LiZnCrF6 (P-31c) by PBE+U → largest spin moment on one atom 2.910 μB
copper chromium niobium oxide Cu2CrNb2O8 (C2/c) by r2SCAN → largest spin moment on one atom 2.880 μB
intermetallic FeIr (R-3m), +3% equibiaxial strain in (0001), other strain components zero by PBE → largest spin moment on one atom 2.773 μB
Cs2F2O3V2 (C2/m) by r2SCAN → largest spin moment on one atom 1.750 μB
cadmium cobalt bromide CdCoBr4, isolated sheet, +2% equibiaxial in-plane strain by PBEsol → largest spin moment on one atom 2.405 μB
scandium bismuth iron oxide ScBi2FeO6 (R3), under biaxial strain of +0.5% in the (0001) plane by PBEsol → largest spin moment on one atom 3.938 μB, energy relative to the unstrained cell 0.473 meV/atom, mean in-plane stress, positive in tension 1.423 GPa
GeMgNiO4 (Imma) by PBE+U → largest spin moment on one atom 1.770 μB
strontium titanium manganese oxide Sr2TiMnO6 (P4/mmm) by HSE03 (remark: not the ground state) → largest spin moment on one atom 2.771 μB
Sb2FeGaO6 (R3), -4.5% biaxial strain in the (0001) plane by PBEsol+U → largest spin moment on one atom 4.135 μB
rubidium manganese telluride Rb2MnTe2 (Ibam) by PBEsol → largest spin moment on one atom 4.113 μB
Cr2F5 (C2/c), spins ferromagnetic by PBE → largest spin moment on one atom 3.407 μB; vs experiment: Cr2F5 (C2/c): ordered moment = 3.59 μB (for Cr, the larger of two sites', assigned to Cr²⁺, at 2 K, by neutron diffraction, on a powder)
nickel iron iridium oxide NiFe2IrO6 (P-1) by PBE+U → largest spin moment on one atom 4.220 μB
potassium manganese nickel fluoride K2MnNiF8 (P2_1/c) by r2SCAN → largest spin moment on one atom 2.960 μB
magnesium cobalt fluoride MgCo2F8 (I422) by r2SCAN → largest spin moment on one atom 3.150 μB
SrFeAlO4 (C2) by PBE+U → largest spin moment on one atom 4.150 μB
intermetallic Y6Mn14Fe9 (Fm-3m) by PBE → largest spin moment on one atom 2.190 μB
MnPtO3 (R3c) by PBEsol → largest spin moment on one atom 3.833 μB
europium yttrium rhenium carbide EuY2ReC7 (Cmcm) by PBE+U → largest spin moment on one atom 6.760 μB
cobalt zinc carbide Co3Zn2C (P4_332) by PBE → largest spin moment on one atom 0.530 μB
manganese zirconium tin oxide Mn2ZrSnO6 (R3) by LDA+U → largest spin moment on one atom 4.527 μB
intermetallic VMnFe4 (P-6m2) by r2SCAN (remark: doubtful) → largest spin moment on one atom 3.499 μB
magnesium manganese zinc oxide Mg2MnZnO4 (P4mm) by HSE06 (remark: not the ground state) → largest spin moment on one atom 4.197 μB
europium manganese carbide EuMn2C2 (Fddd) by PBE+U → largest spin moment on one atom 6.640 μB
chromium(II) bromide (CrBr2) (C2/m), under 3 GPa pressure by r2SCAN+rVV10 (remark: not the ground state) → largest spin moment on one atom 3.551 μB